Volume: calculated and measured

beta-Cu3Fe4V6O24
- calculated, r2SCAN+U: 12.41 Å³/atom
- experiment: 12.48 Å³/atom (diffraction)

Fe3S4 (R-3m)
- calculated, rVV10: 15.15 Å³/atom
- experiment: 17.13 Å³/atom (diffraction)

C3H4BrCdN3S (P21/c)
- calculated, r2SCAN+rVV10: 13.55 Å³/atom
- experiment: 14.35 Å³/atom (296 K, diffraction)

UFe3B2 (P6/mmm)
- calculated, SCAN+rVV10: 10.21 Å³/atom
- calculated, DFT (PBEsol): 10.28 Å³/atom
- calculated, HSE06 hybrid DFT: 10.21 Å³/atom
- calculated, rSCAN: 10.42 Å³/atom
- calculated, PBEsol+SOC: 10.28 Å³/atom
- calculated, DFT (PBE): 10.62 Å³/atom
- calculated, CHGNet 0.3.0 (machine-learned potential): 10.75 Å³/atom
- calculated, r2SCAN meta-GGA: 10.88 Å³/atom
- experiment: 11.04 Å³/atom (diffraction)

A15 Ta3Sb
- calculated, DFT (PBEsol): 17.98 Å³/atom
- calculated, DFT (PBE): 18.59 Å³/atom
- calculated, r2SCAN meta-GGA: 18.29 Å³/atom
- calculated, AM05: 17.92 Å³/atom
- calculated, HSE06 hybrid DFT: 18.22 Å³/atom
- calculated, MACE-MPA-0 (machine-learned potential): 18.51 Å³/atom
- calculated, DFT-LDA: 17.53 Å³/atom
- calculated, rev-vdW-DF2: 18.29 Å³/atom
- experiment: 18.24 Å³/atom (diffraction)

Ag2VO2(PO4) (C2/m)
- calculated, HSE06 hybrid DFT: 12.61 Å³/atom
- calculated, r2SCAN meta-GGA: 12.2 Å³/atom
- calculated, DFT (PBEsol): 12.19 Å³/atom
- calculated, MACE-MPA-0 (machine-learned potential): 13.33 Å³/atom
- calculated, DFT (PBE): 13.02 Å³/atom
- calculated, PET-MAD-S 1.6 (machine-learned potential): 12.26 Å³/atom
- calculated, r2SCAN+rVV10: 11.91 Å³/atom
- experiment: 12.33 Å³/atom (diffraction)

NaYTe4O10 (P42/nbc)
- calculated, MS2: 16.86 Å³/atom
- calculated, DFT (PBEsol): 16.74 Å³/atom
- calculated, DFT (PBE): 17.71 Å³/atom
- calculated, HSE06 hybrid DFT: 16.83 Å³/atom
- calculated, r2SCAN meta-GGA: 16.95 Å³/atom
- calculated, BEEF-vdW: 17.83 Å³/atom
- calculated, DFT-LDA: 15.94 Å³/atom
- calculated, PBE0: 17.07 Å³/atom
- experiment: 16.82 Å³/atom (298 K, diffraction)

C2H2Cl2Cu2N3 (Pnna)
- calculated, r2SCAN+rVV10: 12.86 Å³/atom
- experiment: 13.10 Å³/atom (90 K, diffraction)

C12H28BrN (I-4)
- calculated, r2SCAN+rVV10: 8.17 Å³/atom
- experiment: 8.61 Å³/atom (150 K, diffraction)

C8H10O3 (P-1)
- calculated, r2SCAN+rVV10: 8.64 Å³/atom
- experiment: 9.62 Å³/atom (293 K, diffraction)

beta-KSiH3
- calculated, r2SCANh: 15.84 Å³/atom
- calculated, DFT (PBE): 16.5 Å³/atom
- calculated, r2SCAN meta-GGA: 15.98 Å³/atom
- calculated, HSE06 hybrid DFT: 16.4 Å³/atom
- calculated, r2SCAN+rVV10: 15.43 Å³/atom
- experiment: 16.26 Å³/atom (diffraction)

C8H20N6NiS2 (P-1)
- calculated, r2SCAN+rVV10: 8.74 Å³/atom
- experiment: 9.28 Å³/atom (180 K, diffraction)